Computed values

tetragonal SrMg<sub>2</sub>PtGe (I4mm, tetragonal) | DFT-PBEsol | cell volume per atom 22 Å^3/atom
orthorhombic EuMgAl<sub>3</sub> (F222, orthorhombic) | DFT-r2SCAN | cell volume per atom 22 Å^3/atom
tetragonal Ni<sub>3</sub>In (I4/mmm, tetragonal) | DFT-PBEsol | cell volume per atom 12 Å^3/atom
monoclinic Ta<sub>4</sub>Pt<sub>4</sub>Si<sub>3</sub>Ge (Pm, monoclinic) | SevenNet-0 (machine-learned potential) | cell volume per atom 16 Å^3/atom
CsRbCd2Sb2 (P4mm) | MACE-MPA-0 (machine-learned potential) | cell volume per atom 37 Å^3/atom
Sc4InGaN2 (P-6m2) | DFT-PBEsol | cell volume per atom 16 Å^3/atom
tetragonal Ba<sub>12</sub>Al<sub>2</sub>Zn (I4/m, tetragonal) | DFT-r2SCAN | cell volume per atom 52 Å^3/atom
orthorhombic InAl<sub>4</sub>Sb<sub>5</sub> (Imm2, orthorhombic) | DFT-r2SCAN | cell volume per atom 31 Å^3/atom
Sn8Se7S (P1) | rev-vdW-DF2 | cell volume per atom 27 Å^3/atom
Ag3AuAl2 (Amm2) | EAM (force field) | cell volume per atom 17 Å^3/atom
orthorhombic Au<sub>4</sub>InPbSb<sub>2</sub> (Fmmm, orthorhombic) | DFT-PBEsol | cell volume per atom 23 Å^3/atom
orthorhombic Pb<sub>2</sub>Sb<sub>2</sub>O<sub>4</sub>ICl (Amm2, orthorhombic) | MACE-MPA-0 (machine-learned potential) | cell volume per atom 22 Å^3/atom
HfZr2CoNi2Al3 (Amm2) | SevenNet-0 (machine-learned potential) (remark: doubtful: it relaxed to a cell whose proportions differ from the given one's by over 8%) | cell volume per atom 16 Å^3/atom
trigonal AuCu<sub>2</sub>Sn<sub>3</sub> (P-3m1, trigonal) | PET-MAD-S 1.6 (machine-learned potential) | cell volume per atom 20 Å^3/atom
hexagonal Sc<sub>2</sub>TiZn<sub>6</sub> (P6/mmm, hexagonal) | DFT-r2SCAN | cell volume per atom 16 Å^3/atom
cubic CaPtGe (P2<sub>1</sub>3, cubic) | r2SCAN+D3(BJ)+SOC | cell volume per atom 22 Å^3/atom [measured: CaPtGe (Pnma): volume = 19.59 Å³/atom (diffraction)]
tetragonal BaMgAg (I4/mmm, tetragonal) | PET-OMAD-S (machine-learned potential) | cell volume per atom 30 Å^3/atom
EuIn2 (Imma) | DFT-PBEsol | cell volume per atom 27 Å^3/atom [measured: EuIn2 (P63/mmc): volume = 28.11 Å³/atom (diffraction)]
ZrTe2 (C2/m) | PET-MAD-S 1.6 (machine-learned potential) | cell volume per atom 28 Å^3/atom
orthorhombic Hf<sub>3</sub>ZrO<sub>2</sub> (Imma, orthorhombic) | DFT-PBEsol | cell volume per atom 15 Å^3/atom
tetragonal HfRuPdGa (I-4m2, tetragonal) | DFT-PBEsol | cell volume per atom 15 Å^3/atom
orthorhombic Ba<sub>2</sub>SnBi<sub>2</sub> (Cmc2<sub>1</sub>, orthorhombic) | DFT-HSE06 | cell volume per atom 40 Å^3/atom
ScPd2Cu (I4/mmm) | r2SCAN+SOC | cell volume per atom 15 Å^3/atom
monoclinic Pb<sub>4</sub>Ge<sub>2</sub>TeSe<sub>5</sub> (C2/m, monoclinic) | DFT-PBEsol | cell volume per atom 27 Å^3/atom